DFT results

LDA predicts that monoclinic SnGeSi4 (Cm) has a theoretical minimum direct energy gap of 0.584 eV.
r²SCAN gives tetragonal K2RbOBr (P4/mmm) a cell volume per atom of 29.8 Å³ per atom.
r2SCAN+D4 gives NaCd2InSe2S2 (Fmm2) a cell volume per atom of 27.4 Å³ per atom.
r²SCAN predicts that cubic In4Sn4BiSb3 (P-43m) (remark: doubtful) has an electronic density of states near the Fermi level (within about 0.4 eV) of 0.480 states/eV per atom.
WC gives rhombohedral CsIrS2 (R3m) a theoretical minimum direct energy gap of 1.333 eV.
HSE12s gives orthorhombic MnPbSeTe (Pmn21) (remark: not the ground state) a maximum local spin moment of 4.625 μ_B.
LAK gives triclinic Hf2NbV5S12 (P1) a theoretical energy band gap of 0.80 eV.
LDA gives monoclinic KRbLaYTe2S2 (P2/m) a theoretical energy band gap of 1.47 eV.
vdW-DF2 predicts that O1-NiO2 (P-3m1) (-1.6% uniaxial strain along [1-100]) (remark: doubtful: it relaxed to a cell whose proportions differ from the given one's by over 8%) has a lowest zone-center optical phonon frequency (negative if imaginary) of 453.7 cm⁻¹.
SevenNet-0 (machine-learned potential) predicts that rhombohedral Lu2Ru3Pt (R-3m) (on the lattice of La2Ru3Pt) (remark: without LO-TO splitting) has a highest optical phonon frequency at Γ of 220 cm⁻¹.
rev-vdW-DF2 gives tetragonal Pd2Ni2GeSi (P4mm) a cell volume per atom of 13.2 Å³ per atom.
M06-SX gives orthorhombic ReTiMo2Te8 (Pmm2) a theoretical energy band gap of 0.00 eV.
PET-OMat-S (machine-learned potential) gives rhombohedral ZnSiN2 (R-3m) a lowest zone-center optical phonon frequency (negative if imaginary) of 84.90 cm⁻¹, a mean κ_lat (T = 300 K) of 9.539 W m-1 K-1, a phonon thermal conductivity κph in the plane normal to c at 300 K of 11.98 W m-1 K-1, a c-axis lattice thermal conductivity at 300 K of 4.665 W m-1 K-1 and an isotropic average of the lattice thermal conductivity tensor at 300 K in the absence of isotopic disorder of 9.708 W m-1 K-1.
PBEsol0 gives hexagonal NaAgLiSb (P63mc) (-0.5% biaxial strain in the (0001) plane) a theoretical energy band gap of 1.01 eV.
HSE06 predicts that monoclinic SrH4O2Cl2 (C2/m) (remark: doubtful: it relaxed to a cell whose proportions differ from the given one's by over 8%) has a cell volume per atom of 18.8 Å³ per atom. Measurements on SrH4O2Cl2 (C2/c) find a volume of 13.43 Å³/atom (300 K, diffraction).
WC predicts that tetragonal CoPt8 (I4/mmm) (+1.5% biaxial strain in the (001) plane) has a net spin moment of 0.44 Bohr magnetons per atom.